First-principles data

- SiC3 (Imm2): Tersoff (force field) (remark: doubtful: it relaxed to a cell whose proportions differ from the given one's by over 8%) cell volume per atom 8.4 Å3/atom
- zirconium vanadium carbide Zr₃V₃C₄ (P3m1): PET-OMat-S (machine-learned potential) (remark: without LO-TO splitting) maximum zone-center phonon frequency (no LO-TO splitting) 624 1/cm
- Ti2CN (R-3m): RPBE cell volume per atom 10.1 Å3/atom
- hafnium molybdenum nitride HfMoN₂ (P3̄m1), +1.6% biaxial strain parallel to (112̄0): DFT (r2SCAN) DOS within ~0.2 eV of EF 0.276 states/eV per atom, Fermi velocity averaged over the Fermi surface 3.664 10⁵ m/s, strain energy 11.11 meV/atom, avg. in-plane stress (+ = tension) 10.25 GPa
- 4H-SiC, +1.5% biaxial strain parallel to (0001): DFT (LDA) hole conductivity effective mass (directional harmonic mean) 0.513 m₀ [expt.: unstrained SiC (4H, P63mc): hole mass = 1 m_e (300 K)]
- Sb₂Te₃ (R3̄m), -0.75% uniaxial strain parallel to [112̄0]: PBE+D3(BJ) (remark: without LO-TO splitting) maximum zone-center phonon frequency (no LO-TO splitting) 169 1/cm [expt.: unstrained Sb2Te3 (rhombohedral, R-3m): highest zone-centre phonon = 165 cm⁻¹ (Raman spectroscopy)]
- lead zinc telluride PbZnTe₂ (R3̄m): r2SCAN+rVV10 (remark: doubtful: it includes the strain energy of another functional's geometry) formation energy -0.33 eV atom⁻¹
- CaKCO₃F (P6̄m2), (0001) in-plane biaxial strain of -3.6%, no out-of-plane cell relaxation: PBE+D3 theoretical minimum vertical band gap 4.627 eV
- hieratite (K₂SiF₆), (001) in-plane biaxial strain of +3%, no out-of-plane cell relaxation: DFT (PBE) lowest zone-center optical phonon frequency (negative if imaginary) -37.60 1/cm, mean high-frequency relative permittivity 1.808, orientationally averaged refractive index in the long-wavelength limit 1.345, optical birefringence (extraordinary minus ordinary) -0.002 [expt.: unstrained K2SiF6 (Fm-3m): refractive index = 1.34 (at 589 nm)]
- gallium aluminum nitride GaAl₂N₃ (Cm), Cm-ordered, unlike-pair fraction 39%: DFT (r2SCAN) theoretical minimum vertical band gap 3.645 eV [expt.: GaAl2N3 (alloy, P63mc): band gap = 4.87 eV (film, optical transmittance and reflectance)]
- lanthanum chromium manganese sulfide La₂CrMnS₆ (Fm3̄m): DFT (LDA) magnetic moment per atom 0.69 μB per atom
- cesium tin lead chloride Cs₄SnPbCl₁₂ (P4/mmm): DFT (PBEsol) lattice parameter a 7.329 angstrom, cell length c 10.36 angstrom, theoretical density 3.828 g/cm3, average nearest-neighbor distance ⟨dNN⟩ 2.752 angstrom
- barium hydride BaH₂ (Pnma), +2.4% uniaxial strain parallel to [100]: DFT (PBEsol) lowest zone-center optical phonon frequency (negative if imaginary) 62.25 1/cm, mean high-frequency relative permittivity 4.538, orientationally averaged refractive index in the long-wavelength limit 2.130
- copper nickel oxide Cu₂NiO₃ (P4₂/mmc), -1.2% uniaxial strain parallel to [110]: DFT (PBE) DOS within ~0.4 eV of EF 0.635 states/eV per atom, strain energy 0.333 meV/atom, uniaxial stress σ (positive in tension) -0.576 GPa
- KMoAl2F6 (Fm-3m): DFT (LDA) highest spin magnetic moment among all atomic sites 2.347 Bohr magnetons
- ThCN (C2/m), +2% biaxial strain parallel to (100): DFT (PBEsol) cell volume per atom 16.9 Å3/atom
- GaMnSe₂Br (P2/m): DFT (PBE) (remark: not the ground state) theoretical E_gap 0.00 eV
- gallium vanadium carbide GaVC₂ (P3m1), +3.6% biaxial strain parallel to (0001): DFT (PBE) DOS within ~0.2 eV of EF 0.314 states/eV per atom
- yttrium gallium nitride YGa₅N₆ (Cm): GFN1-xTB (tight binding) cell volume per atom 12.7 Å3/atom
- lead niobium oxide PbNb₂O₆ (R3): DFT (PBEsol) hole conductivity effective mass (directional harmonic mean) 2.159 m₀
- WSSe (R3m): vdW-DF-cx cell volume per atom 18.8 Å3/atom
- wurtzite ZnTe (P63mc): DFT (PBEsol) isotropic shear modulus μ (Hill approximation) 23.57 GPa, E_Hill 61.42 GPa, C11 86.05 GPa, C12 39.27 GPa, C13 28.85 GPa [expt.: ZnTe (F-43m): shear modulus = 23.5 GPa, Young's modulus = 61.1 GPa]
- PdMnSbBi (P3m1), +1.5% biaxial strain parallel to (0001): DFT (PBEsol) theoretical E_gap 0.00 eV
- mercury zinc selenide HgZn₃Se₄ (Cm): DFT (LDA) (remark: doubtful: it includes the strain energy of another functional's geometry) formation energy -0.52 eV atom⁻¹
- Fe-Co-Pd compound Fe₂CoPd (P4/mmm): DFT (PBEsol) magnetic moment per atom 1.89 μB per atom
- ZrSe2 (P42/nmc): PET-OMat-S (machine-learned potential) (remark: doubtful: it includes the strain energy of another functional's geometry) formation energy -1.07 eV atom⁻¹
- CuMnVF6 (P42nm): DFT (PBEsol) DOS within ~0.4 eV of EF 0.529 states/eV per atom, spin polarisation of the electronic states near the Fermi level 92.76 %, highest spin magnetic moment among all atomic sites 4.090 Bohr magnetons
- Pb₂P₂S₇ (C2), -1% uniaxial strain parallel to [001]: HSE06@PBE theoretical E_gap 2.40 eV
- potassium lanthanum titanium oxide KLaTi₂O₆ (Amm2): PBEsol+U cell volume per atom 12.0 Å3/atom
- cubic diamond (C), -3% biaxial strain parallel to (001): GFN1-xTB (tight binding) cell volume per atom 5.3 Å3/atom [expt.: unstrained C (Fd-3m): volume = 5.67 Å³/atom (323 K, diffraction)]
- scheelite-type NaO4I (I41/a), +3% biaxial strain in the (001) plane: PET-OMAD-S+D3(BJ) (machine-learned potential) strain energy 4.820 meV/atom, avg. in-plane stress (+ = tension) 1.697 GPa
- barium zirconium titanium oxide Ba₂ZrTiO₆ (Fm3̄m), +1% uniaxial strain parallel to [110]: DFT (r2SCAN) hole conductivity effective mass (directional harmonic mean) 1.246 m₀, strain energy 1.138 meV/atom, uniaxial stress σ (positive in tension) 2.640 GPa